Ag3As6La3LiMg2 [P1, #1]; r2SCAN meta-GGA; density: 5.84 g/cc; signed distance to the hull of all other phases (positive above): 42 meV per atom; cohesive energy per atom: 3.82 eV per atom; total density of states (TDOS) at EF: 0.36 per eV per atom
Ge3SSe2 [P3m1, #156]; r²SCAN+rVV10; density: 5.11 g/cc; signed distance to the hull of all other phases (positive above): 73 meV per atom; cohesive energy per atom: 3.63 eV per atom
Al7Hf6Pd16 (210) surface [Fm-3m, #225]; r2SCAN meta-GGA; E_surf: 1.9 J/m²
Ca6Cu22Mg [Fm-3m, #225]; r2SCAN meta-GGA; E_f: -0.1 eV per atom
BeCu2SiTe4 (110) surface [I-4, #82]; r²SCAN+rVV10 (remark: may be polar); E_surf: 0.6 J/m²
MgPdTe (110) surface [F-43m, #216]; r2SCAN meta-GGA; workfunction: 3.9 eV
ordered GeTe0.75Se0.25 [R3m, #160]; r²SCAN+rVV10; density: 5.90 g/cc; signed distance to the hull of all other phases (positive above): 47 meV per atom; cohesive energy per atom: 3.36 eV per atom
Co2CuTi [Fm-3m, #225]; r2SCAN meta-GGA; V/N: 12 Å^3/atom
AgAlS2 [Pmc21, #26]; HSE06 hybrid DFT; calculated lowest direct bandgap: 2.90 eV; vs experiment: AgAlS2 (I-42d): band gap 3.13 eV (single crystal, room-temperature gap)
In2MgTe4 [I-4, #82]; r²SCAN+rVV10; V/N: 35 Å^3/atom
Sr15SiO16 [R3m]; r2SCAN meta-GGA; E_f: -2.9 eV per atom
Be9Sc2N8 [P63/mmc]; HSE06 hybrid DFT; calculated lowest direct bandgap: 3.64 eV
Cd2Hf3N2 (0001) surface [R-3m, #166]; r2SCAN meta-GGA (remark: on (0001), nearest to Cd); energy barrier for dissociating gaseous H2 on the surface (r²SCAN): 0.78 eV
GaKPd2Se4 [P4/nmm, #129]; HSE06 hybrid DFT; V/N: 27 Å^3/atom
AlO4P [P-1, #2]; r²SCAN+U+rVV10; net magnetization: 0.0 μB per atom
I3LiZn [P1, #1], Te substituting for I (Te_I); the study of a defect (r²SCAN+rVV10, against HSE06's band edges, with one trapped carrier's self-interaction removed); defect formation energy for a midgap Fermi level, minimized over the allowed atomic chemical potentials: 0.04 eV
Al7Mg4Na15O30Sn4 [C2, #5], F substituting for O (F_O); the study of a defect (r²SCAN, against HSE06's band edges); defect formation energy for a midgap Fermi level, minimized over the allowed atomic chemical potentials: 0.51 eV
BeLi5NaTe4 [C2/c, #15]; r2SCAN meta-GGA; energy of the lowest opposite-spin conduction state above the conduction band minimum: 0.00 eV; vertical energy gap from the conduction band edge to the next band up: 0.07 eV; smallest energy separation to the next band among states near the valence band maximum: 0.00 eV; hole effective mass in the lightest direction: 0.69 m₀; highest hole effective mass in any crystal direction: 1.45 m₀; abs(Ev↑ − Ev↓): 0.00 eV
Ti4Re3Pd [P4/mmm], (201) surface; r2SCAN meta-GGA; workfunction: 4.5 eV
cubic CaGeO3 perovskite [Pm-3m, #221]; r²SCAN+rVV10; E_f: -2.5 eV per atom; vs experiment: CaGeO3 (triclinic, P-1): formation enthalpy -1285.3 kJ/mol, or -2.6642 eV/atom (298 K)
Ba3ZnO [I4/mcm], (100) surface; r2SCAN meta-GGA (remark: on (100), N next to Ba, H to Ba and O, at a higher saddle than the lowest, with the bond at 1.30 Å); transition-state energy ETS for dissociative adsorption of NH3 (r²SCAN): -0.17 eV
ordered W0.5Mo0.5O3 [Pnma, #62]; r²SCAN+U; calculated lowest direct bandgap: 2.48 eV
CoGa2Rh [P4/mmm, #123]; r2SCAN meta-GGA; largest local moment: 0.81 Bohr magnetons; net magnetization: 0.00 T; magnitude of the spin polarisation of the Fermi-level density of states: 0.00 %; energy of the lowest non-ferromagnetic order relative to the ferromagnetic state: -10 meV per magnetic atom
Pt2ScZr [Fm-3m, #225]; r2SCAN meta-GGA; density: 11.98 g/cc; cohesive energy per atom: 6.40 eV per atom; total density of states (TDOS) at EF: 0.834 per eV per atom
CdBe31Te32 [P-43m]; HSE06 hybrid DFT; net magnetization: 0.0 μB per atom
Ba2NiO6Pt [P21/m, #11]; r2SCAN meta-GGA; average surface energy of the equilibrium crystal shape: 0.78 J/m²; surface area fraction of the dominant form on the equilibrium crystal shape: 48 %; degree of flatness of the equilibrium particle shape: 1.01; elongation of the Wulff polyhedron: 2.8; sphericity Ψ of the equilibrium particle shape: 0.81; energy of formation for a particle 5 nanometres in size: -1.736 eV per atom
Au [P63/mmc]; r²SCAN+rVV10; V/N: 19 Å^3/atom; vs experiment: Au (Fm-3m): volume 16.88 Å³/atom (293 K, diffraction)
ScTaMn2Ni8 [P-4m2]; r2SCAN meta-GGA; density: 9.00 g/cc; signed distance to the hull of all other phases (positive above): 33 meV per atom; cohesive energy per atom: 4.94 eV per atom; total density of states (TDOS) at EF: 0.69 per eV per atom
Ir2PTb (102) surface [P21/c, #14]; r2SCAN meta-GGA; E_surf: 1.5 J/m²
Ba3Ir2O9 [R-3c]; r2SCAN meta-GGA; bulk modulus: 79 GPa
AcClS [F-43m, #216]; r²SCAN+rVV10; E_f: -2.7 eV per atom
Cs2Cu3O4 (02-21) surface [R-3m, #166]; r²SCAN+U+rVV10; E_surf: 0.7 J/m²